With PET-OMat-S (machine-learned potential), we obtain for rutile-type ZrO2 (P42/mnm, tetragonal) an arithmetic mean of the Voigt and Reuss shear moduli of 85.73 GPa, a Hill-averaged Young's modulus of 224.3 GPa, a C11 of 230.6 GPa, a C12 of 175.5 GPa, a C13 of 137.5 GPa and a C33 of 428.9 GPa. As measured, ZrO2 (phase not stated) has a shear modulus of 95 GPa (ceramic, 298 K, dense, CaO-stabilised) and a Young's modulus of 210 GPa (approximate).
Calculations on Hf2Nb2C3N (R3m, rhombohedral) (on the lattice of Hf2Zr2C3N) with DFT (LDA) yield a density of states within about 0.2 eV of the Fermi energy of 0.373 states/eV per atom.
With mBJ, we obtain for the tantalum oxide Ta2O5 (P-1, triclinic) a calculated bandgap energy of 3.6 eV. As measured, Ta2O5 (phase not stated) has a band gap of 3.85 eV (crystalline).
Calculations on KHF2 (I4/mcm, tetragonal) (-2.4% biaxial strain in the (110) plane) with DFT (LDA) yield a calculated lowest direct band-gap energy E_dir of 7.417 eV.
Calculations on P4S5 (P21/m, monoclinic) with rev-vdW-DF2 yield a mean atomic volume of 22 Å3/atom. As measured, P4S5 (P21/m) has a volume of 23.20 Å³/atom (diffraction).
Calculations on the lead tin oxide PbSnO2 (P21/m, monoclinic) with SevenNet-l3i5 (machine-learned potential) (remark: doubtful: it includes the strain energy of another functional's geometry) yield a ΔE relative to the Pmma configuration of 1.067 meV atom⁻¹.
With DFT-PBEsol, we obtain for YAlN2 (P4/mmm) a calculated lowest direct band-gap energy E_dir of 0.525 eV.
With DFT-PBEsol, we obtain for a sheet of tantalum molybdenum sulfide Ta2MoS6 an average nearest-neighbour interatomic distance of 2.423 Å, an out-of-plane distance between the outermost atoms of 3.163 Å, a length of lattice vector a of 3.246 Å, a length of lattice vector b of 16.86 Å and a ⟨d⟩ from the Ta site to its 6 NNs of 2.446 Å.
Calculations on the niobium carbide NbC (P-6m2, hexagonal) (on the lattice of NbN) with PET-OMAD-S (machine-learned potential) yield a C44 of 94.97 GPa.
Calculations on MgZnHf2O6 (R3) (-1.6% biaxial strain in the (0001) plane) with DFT-r2SCAN yield an average of the two in-plane principal stresses (tension taken as positive) of -6.666 GPa.
Calculations on LiMoC2 (R-3m) with LAK (remark: doubtful: it includes the strain energy of another functional's geometry) yield an enthalpy of formation of 0.6 eV atom⁻¹.
With r²SCAN+D3(BJ)-ATM, we obtain for SbScSe2Te (R3m) (remark: doubtful: it includes the strain energy of another functional's geometry) an enthalpy of formation of -0.9 eV atom⁻¹.
Calculations on the titanium carbide Ti2C (Fd-3m, cubic) with DFT-PBE yield a mean atomic volume of 13 Å3/atom.
Calculations on orthorhombic PtGe with DFT-PBEsol yield a density of states within about 0.2 eV of the Fermi energy of 0.250 states/eV per atom.
With DFT-PBEsol, we obtain for intermetallic ScIrPd (Imma, orthorhombic) a density of states within about 0.2 eV of the Fermi energy of 0.934 states/eV per atom.
With optB88-vdW, we obtain for intermetallic AuCuSn8 (C222, orthorhombic) (remark: doubtful) a density of states within about 0.2 eV of the Fermi energy of 0.494 states/eV per atom.
Calculations on Pb2HfZrO6 (P4/mmm) with DFT (LDA) yield an enthalpy of formation of -2.8 eV atom⁻¹.
Calculations on tetragonal BaC2 with GW (G0W0 from LDA) yield a calculated bandgap energy of 3.5 eV.
With SevenNet-l3i5 (machine-learned potential), we obtain for the magnesium zinc oxide Mg3ZnO4 (P4/mmm, tetragonal) a bulk modulus B of 148 GPa.
Calculations on the titanium vanadium oxide TiVO4 (P21/m, monoclinic) with DFT-r2SCAN yield a magnetization M of 0.2 μB per atom.
With rVV10, we obtain for Pb4S2TeSe (Pm, monoclinic) an enthalpy of formation of -0.6 eV atom⁻¹.
Calculations on Zn2SeS (P-4m2, tetragonal) with DFT-r2SCAN yield a calculated bandgap energy of 2.2 eV.
Calculations on Cd2STe (P3m1, trigonal) with DFT-r2SCAN yield a mean atomic volume of 30 Å3/atom.
With DFT-PBEsol, we obtain for Pt4GeSn (P-6m2, hexagonal) a density of states within about 0.2 eV of the Fermi energy of 0.534 states/eV per atom.